DFT results

Nb3CN2 [P-6m2], neutral N interstitial, 24-atom cell; rev-vdW-DF2; density of states N(E) averaged over approximately E$_{F}$ ± 0.4 eV: 0.232 states/eV per atom
Si3CO8 [C2]; PBE (remark: doubtful: it includes the strain energy of another functional's geometry); alloy formation enthalpy from the P41212 parent compounds SiO$_{2}$ and CO$_{2}$: 37.60 meV per atom
TlGeF3 [P21/m], sheet, 1 layer; rev-vdW-DF2; E$_{vac}$ − E$_{VBM}$: 6.5 eV
PtPdCo2 [Pmmm]; r2SCAN+rVV10; magnetic moment per atom: 1.2 Bohr magnetons per atom
anatase hafnium dioxide, Pd$_{Hf}$ center, biaxial ε$_{∥}$ = -0.5% on (001), doping level 1/10; MACE-MPA-0+D3(BJ) (machine-learned potential); substitution energy: 10.9 eV
cubic CsMnF3 [Pm-3m], Cu substituting for Mn, 1 in 6; PBEsol; total spin magnetic moment of the cell: 4 μ_B; maximum local spin moment: 4.055 μ_B
(001) B1 strontia surface, slab thickness = 15.6 Å; WC; E$_{vac}$ − E$_{VBM}$: 3.6 eV
TiAl2 [I41/amd]; PBEsol; a-axis lattice constant: 3.935 Å; unit-cell edge length c: 24.11 Å [experiment: a = 3.967, c = 24.297 Å]
TaSiC$_{2}$ [P3m1]; revPBE (remark: doubtful: it includes the strain energy of another functional's geometry); ΔH$_{f}$: 0.1 eV/atom
(001) B20-type rhodium germanide surface, slab thickness = 9.7 Å; r2SCAN; work function: 4.5 eV
rosiaite (lead metaantimonate), (11-20) face, slab thickness = 10.8 Å; WC; E$_{vac}$ − E$_{VBM}$: 7.0 eV
A15 AuTi$_{3}$, Ag$_{Au}$ center, 1 out of 8; PBEsol; substitution energy: 1.5 eV